Crystal	Space group	System	Functional	Remark	Result	lab value
CsCl-type CdSr	-	-	PBE	doubtful	volume 33.7 Å3/atom	volume 32.07 Å³/atom (diffraction)
filled skutterudite Ru4LaP12	-	-	LDA	-	softest optical mode frequency at q = 0 (negative if unstable) 96.91 cm⁻¹	-
FeMnTe2	P-3m1	-1% [0001] uniaxial strain	CHGNet 0.3.0 (machine-learned potential)	-	strain energy 0.294 meV/atom; applied uniaxial stress (σ > 0 for tension) -0.446 GPa	-
Cu6SeS5	Cm	under biaxial strain of -2.4% in the (010) plane, other dimensions fixed	r2SCAN	doubtful	strain energy 13.18 meV/atom	-
V4BiLiO12	P-1	under an applied pressure of 2.5 GPa	PBEsol	-	volume 11.4 Å3/atom	-
TaTe2 (tantalum ditelluride)	Pnma	-	r2SCAN+D3(BJ)	-	computed band gap 0.00 eV	TaTe2 (C2/m): band gap 0 eV (metallic, no gap)
Ga4PAs2Sb	Amm2	-	GFN1-xTB (tight binding)	-	Θ_D (elastic) 277.2 K	-
NbFe6Sn6	P6/mmm	-	PBEsol	-	mass density 9.060 g cm⁻³; average nearest-neighbor distance 2.667 Å; lattice parameter a 5.251 Å; length of lattice vector c 8.751 Å; mean radius of the first coordination shell around the tin site 2.706 Å	-
CaCu5-type lanthanum pentanickel	-	under an applied pressure of 4 GPa	PBEsol	-	relative change in volume ΔV/V_0 -2.412 %	-
In2Sc2YN5	R3m	+1.6% isotropic strain within the (0001) plane	PET-OMat-S (machine-learned potential)	-	strain energy 7.575 meV/atom; average in-plane stress (tensile positive) 5.802 GPa	-
Al2CuCo	P4/mmm	under an applied pressure of 2 GPa	PBE	-	relative change in volume ΔV/V_0 -1.377 %	-
W2Mo2Se7Te	P3m1	-	GFN1-xTB (tight binding)	doubtful: it relaxed to a cell whose proportions differ from the given one's by over 8%	B_0 54 GPa	-